First-principles data

- TaRuIrCo (#47), -1.5% equibiaxial strain in (100): GGA-PBEsol calculated band gap 0.00 eV
- trigonal K₁.₅Na₀.₅SeO₄: HSE06@PBE calculated band gap 5.97 eV
- ordered GaP₀.₆As₀.₄ (#160): r²SCAN calculated band gap 1.48 eV; vs lab value: GaP0.6As0.4 (alloy, F-43m): band gap 2.1 eV (300 K)
- MgHf2O5 (Cmcm): LDA calculated band gap 4.78 eV
- zinc-blende InP (F-43m): LDA calculated band gap 0.21 eV; vs lab value: band gap 1.35 eV (300 K)
- MnPO3 (C2/m): rev-vdW-DF2 calculated band gap 2.16 eV
- BN (Fmm2): HSE03 calculated band gap 4.38 eV; vs lab value: BN (h-BN, P63/mmc): band gap 6.1 eV
- GeSi3O8 (C2/m), at 6 GPa: r²SCAN calculated band gap 4.97 eV
- ordered W₀.₅Mo₀.₅Se₀.₅Te₁.₅ (#156), sheared by +2.25% between the [11-20] and [1-100] axes: HSE06@PBE calculated band gap 1.05 eV
- TaSbO₅ (#6): GW (G0W0 from PBEsol) calculated band gap 2.64 eV
- Ga₂NP (#38): PBE+D3(BJ) calculated band gap 0.00 eV
- ordered Ba₀.₅Ca₀.₅TiO₃ (#121), +3.6% equibiaxial strain in (100): GGA-PBEsol calculated band gap 1.95 eV